First-principles data

[r²SCAN] hexagonal Ti₃NiRhIrGa₃ (space group No. 174): plasma frequency = 1.45 eV, Fermi velocity v_F (rms) = 2.54 ×10⁵ m/s, product of electrical resistivity ρ and carrier mean free path λ = 60.0 ×10⁻¹⁶ Ω m², minimum plasma frequency = 0.88 eV, ω_p,max = 2.19 eV, ρλ product along the best axis = 27.5 ×10⁻¹⁶ Ω m²
[r2SCAN+U] alpha-BaV₂(P₂O₇)₂: K/μ = 1.29, P-wave velocity V_P = 5.77 km/s, shear-wave speed c_s = 3.56 km/s, mean sound velocity v_m = 3.93 km/s, θ_D = 503 K, lower limit of lattice thermal conductivity = 1.3 W/mK
[r²SCAN] monoclinic NbWMo₄ (space group No. 12): bare intraband plasma frequency ħω_p = 7.32 eV, minimum unscreened plasma energy over polarizations = 7.06 eV, lowest-energy plasmon = 10.95 eV, −ε′/ε″ (633 nm) = 0.06, solar absorptance at zero transmittance = 34 %, T_lum (film thickness 10 nm) = 16 %
[r²SCAN] triclinic Li₂CdW₂O₈ (space group No. 2): m_h* at 15° from [111] = 0.47 m_e, m_h* (7° from a) = 1.5 m_e, m_h* at 15° from [011̄] = 7.7 m_e
[r2SCAN+rVV10] Na2Sc2ZrSe6 (space group C2/m): energy separation between the two highest valence bands = 0.00 eV
[r2SCAN+rVV10] C11H8BrNO3 (space group P-1): linear pressure coefficient of E_g = -33.4 meV/GPa, calculated V(dE_g/dV) = 0.44 eV, calculated direct-gap volume deformation potential a_V = 0.50 eV, B = 13.2 GPa
[r²SCAN] hexagonal HfV₆P₄ (space group No. 187): ε_1 at 633 nm = 4.7, imaginary permittivity ε″ at 633 nm = 26
[r²SCAN] Zr4C2PS (space group P-6m2): bare intraband plasma frequency ħω_p = 3.69 eV, minimum unscreened plasma energy over polarizations = 2.04 eV, lowest-energy plasmon = 19.46 eV, solar absorptance at zero transmittance = 50 %, T_lum (film thickness 10 nm) = 37 %, width of the energy range where the principal components of Re ε differ in sign = 0.07 eV
[r²SCAN] trigonal Fe₂Ga₃ (space group No. 164): N_3d(E_F) of Fe in states/(eV·Fe atom) = 0.44, N_4s(E_F) of Ga in states/(eV·Ga atom) = 0.022, N_4p(E_F) of Ga in states/(eV·Ga atom) = 0.17
[r2SCAN+rVV10] C15H16N4O2 (space group P-1): calculated minimum direct band gap = 3.43 eV
[r²SCAN] monoclinic AmGeF₇ (space group No. 4): μ_0M_s = 0.54 T
[HSE06] orthorhombic YCr₂S₄ (space group No. 74): calculated electronic band gap = 1.67 eV
[r2SCAN+rVV10] γ-Zr(H₂PO₄)(PO₄)·2H₂O: Zr-site V_zz = 2.77 ×10²¹ V/m², EFG asymmetry parameter η at the Zr site = 0.50, magnitude of the Zr quadrupole coupling constant = 11.8 MHz, highest Zr NQR frequency = 3.38 MHz
[r2SCAN+U] triclinic CoP₄O₁₂ (space group No. 2): m_h* at 16° from [111̄] = 6.1 m_e, m_h* at 12° from [111] = 12 m_e, m_h* at 12° from [11̄0] = 42 m_e
[r²SCAN] rhombohedral sodium zirconium phosphate (space group No. 167): mean atomic volume = 14.3 A^3/atom; vs lab value: volume 14.15 Å³/atom (diffraction)
[r²SCAN] Sr2Pd3In6 (space group P-62m): formation energy from the elements = -0.59 eV per atom
[r2SCAN+rVV10] Ag2ICl2 (space group Immm): ε_1 at 633 nm = -3.7, imaginary permittivity ε″ at 633 nm = 1.6
[r²SCAN] Sr2Zn5Ge (space group Cmcm): nearest-neighbour spacing d(Zn–Zn) = 2.53 angstrom, nearest-neighbour Zn–Ge distance = 2.56 angstrom, nearest-neighbour Sr–Zn distance = 3.19 angstrom
[r²SCAN] monoclinic NaTlCrO₄ (space group No. 11): electron effective mass along the b axis = 3.4 m_e, electron effective mass along a direction 2° from [100] = 4.5 m_e, electron m* at 2° relative to the a–b plane normal = 11 m_e
[r2SCAN+rVV10] rhombohedral K₈I₄BrCl₃ (space group No. 166): average K Bader charge = 0.84 e, average I Bader charge = -0.81 e, average Br Bader charge = -0.84 e, average Cl Bader charge = -0.86 e
[r2SCAN+rVV10] monoclinic Ba₅Sb₈S₁₇ (space group No. 15): average Bader volume per Ba atom = 26.8 Å^3, average Bader volume per Sb atom = 23.3 Å^3, average Bader volume per S atom = 29.8 Å^3
[r²SCAN] cubic Li₄Ga₃Si₃O₁₂Br (space group No. 218): B_0 = 59 GPa
[r²SCAN] rhombohedral Sc₂PdAl₃ (space group No. 166): interband contribution to ε_2 at 0.5 eV = 67, interband contribution to ε_2 at 0.75 eV = 43, interband contribution to ε_2 at 1 eV = 32, interband contribution to ε_2 at 1.25 eV = 21, interband contribution to ε_2 at 1.5 eV = 26, interband contribution to ε_2 at 2 eV = 14
[r²SCAN] cubic CaLaInAl (space group No. 216): color coordinate L* = 86, color coordinate a* = -4, b* coordinate in CIELAB colour space = -1, C* value in CIELAB color space = 4